Computed values

formula & space group & system & experimental value & method & remark & result \\
\hline
K2PtS2 & Immm & +2% biaxial strain in the (010) plane & - & r2SCAN & - & longest distance from K to its first shell of neighbours 4.106 Å; strain normal to the (010) plane -1.385 % \\
BiO$_4$Rb$_2$Sb & #5 & uniaxially strained by -3% along [100] & - & PBEsol & - & volume 20.6 Å³/atom \\
CoNiTe2O2 & P4mm & +1.2% biaxial strain in the (001) plane & - & r2SCAN & doubtful & mean in-plane stress, positive in tension -6.587 GPa \\
Al$_3$CuNiRu & #156 & - & - & SCAN & - & volume 12.4 Å³/atom \\
AsSeSn$_2$ & #166 & - & - & PBEsol & - & formation energy -0.24 eV/atom \\
Ba$_3$Se$_6$Ti$_2$ & #139 & - & - & MACE-MPA-0 (machine-learned potential) & - & formation energy -1.61 eV/atom \\
carbon dioxide (CO$_2$) & #62 & pressure: 2 GPa & CO2 (alpha-CO2 (cubic), Pa-3): highest zone-centre phonon 2344 cm⁻¹ (film, 65 K, infrared transmission spectroscopy) & PET-OMAD-S+D3(BJ) (machine-learned potential) & without LO-TO splitting & highest zone-center phonon 2397 cm-1 \\
Cd2Be2SeTe3 & P3m1 & - & - & HSE06 & - & calculated smallest direct gap 1.514 eV \\
ordered Zn$_{0.75}$Hg$_{0.25}$S & #65 & - & - & PET-OMat-S (machine-learned potential) & - & lowest optical phonon at the zone centre (negative if imaginary) -133.7 cm⁻¹ \\
Zr4In2BO & P-3m1 & - & - & r2SCAN+rVV10 & - & density of states within about 0.2 eV of the Fermi level 0.515 states/eV per atom \\
Ba$_3$Lu$_2$Se$_6$ & #139 & - & - & PBEsol & - & formation energy -1.89 eV/atom \\
FeI$_4$Li & #82 & - & - & PBEsol & not the ground state & bulk modulus 7 GPa \\
AgBaCaIrN & #74 & +0.5% equibiaxial strain in (001) & - & r2SCAN+SOC & - & density of states within about 0.2 eV of the Fermi level 0.432 states/eV per atom \\
ordered Nb$_{0.25}$Ta$_{0.75}$ & #131 & - & - & HSE06 & - & bulk modulus 203 GPa \\
MgSSeTeZn$_2$ & #1 & - & - & PBEsol & - & formation energy -0.76 eV/atom \\
ordered Ga$_{0.25}$Al$_{0.75}$N & #38 & uniaxially strained by -1% along [100] & - & PBEsol & - & energy relative to the unstrained cell 1.055 meV/atom; uniaxial stress, positive in tension -3.114 GPa \\